First-principles data

TM run on CsTaF6 (Fm-3m) finished: average volume per atom = 29.1 Å3/atom
HLE16 run on Mg5CdHfO8 (Immm) (remark: doubtful) finished: orientationally averaged effective hole mass (harmonic average) = 2.081 m0
DFT-r2SCAN run on beta-Li3N (P63/mmc) finished: average volume per atom = 8.4 Å3/atom [expt.: Li3N (P6/mmm): volume = 11.36 Å³/atom (diffraction)]
SG4 run on Ti5Te (Cmmm), at 4 gigapascals finished: near-Fermi-level density of states (DOS, window half-width ≈ 0.2 eV) = 1.311 states/eV per atom
HISS+SOC run on Ta3P5 (Cmcm), +3% biaxial strain in the (010) plane, other dimensions held finished: near-Fermi-level density of states (DOS, window half-width ≈ 0.4 eV) = 0.353 states/eV per atom, strain-induced change in total energy = 20.77 meV per atom, half-trace of the in-plane stress tensor (compression negative) = 5.572 GPa
PBEsol+D3 run on CsKIn2Cl6 (R3) finished: highest zone-center phonon frequency of the computed cell = 259.2 1/cm
HSE12 run on PdAuIn2 (P-3m1), -3% (0001) biaxial strain finished: average volume per atom = 21.0 Å3/atom
PET-OMAD-S (machine-learned potential) run on Ga4Se3S5 (P1) finished: shear sound speed (polycrystalline) = 2.065 km s⁻¹, ΘD (elastic) = 241.1 K
SevenNet-0 (machine-learned potential) run on CeNiAs (P63/mmc) finished: elastic stiffness constant C44 = 33.97 GPa, Poisson's ratio νH in the Hill approximation = 0.381, polycrystalline longitudinal sound velocity = 4.222 km s⁻¹, shear sound speed (polycrystalline) = 1.851 km s⁻¹, ΘD (elastic) = 231.7 K
DFT (LDA) run on LaAlTe2 (Pm), ε_[001] = -1.2%, uniaxial finished: average volume per atom = 27.8 Å3/atom
DFT-r2SCAN run on Co2SbAsS2 (P21), ε_[001] = +3%, uniaxial finished: lowest q = 0 optical phonon frequency ν_opt (minus sign if imaginary) = 126.4 1/cm
DFT-HSE06 run on Mg5ZnS2Se2Te2 (P1) finished: calculated energy band gap = 2.60 eV
DFT-HSE06 run on SrNbNO2 (I4cm), -1% uniaxial strain along [110] finished: cell parameter a = 5.535 Å, unit-cell parameter c = 8.698 Å, crystallographic density Dx = 5.648 g/cm3, mean nearest-neighbour distance = 2.033 Å, shortest bond length from Nb to its first coordination sphere = 1.805 Å, longest Nb–X distance (X = first-shell neighbor) = 2.023 Å
N12 run on Ba2AuO2Cl (R-3m) (remark: doubtful) finished: orientationally averaged effective hole mass (harmonic average) = 4.761 m0
BEEF-vdW run on Na2MgCdAs2 (P-4m2) (remark: without LO-TO splitting) finished: highest optical phonon frequency at Γ = 268 1/cm
DFT-PBEsol run on In3Ga2P2Sb3 (R3m) finished: formation enthalpy = -0.04 eV per atom